First-principles data

According to HISS, Al₂Ga₃NSb₄ (No. 160) has a computed band gap of 0.00 eV. According to PBEsol, CdAs₂ (No. 98) (biaxial ε∥ = -1%, (001) plane) has an energy relative to the unstrained cell of 1.102 meV/atom and a mean in-plane stress, positive in tension of -0.603 GPa. At the evGW0@PBEsol level, PtLi₂S₂ (No. 36) shows a computed smallest direct gap of 2.633 eV. At the optB86b-vdW level, NbW₂Ta₂ (No. 107) shows a density of states within about 0.2 eV of the Fermi level of 0.864 states/eV per atom. According to LDA, LiZrRuAs (F-43m) has a volume of 14.3 Å³/atom. At the PBEsol level, Al₃Ir₃Ti₂HfMg₃ (No. 44) (remark: doubtful) shows a mean electronic relative permittivity of 20.13 and a long-wavelength refractive index (mean over directions) of 4.487. According to PBEsol on HSE06 bands+SOC, AlGa₂ScN₄ (No. 115) (biaxial ε∥ = -1%, (110) plane) has an electron mobility at 300 K (mean over directions) of 691.3 cm²/(V s), an electron mobility at 300 K (in the strained plane, on average) of 643.6 cm²/(V s), an electron mobility at 300 K (normal to the strained plane) of 786.8 cm²/(V s), a hole mobility at 300 K (mean over directions) of 86.48 cm²/(V s), a hole mobility at 300 K (in the strained plane, on average) of 90.33 cm²/(V s) and a hole mobility at 300 K (normal to the strained plane) of 78.78 cm²/(V s). In experiments on TiMgO3 (R-3), the volume is 10.25 Å³/atom (diffraction). According to r2SCAN, geikielite (TiMgO₃) (No. 148) has a volume of 10.2 Å³/atom.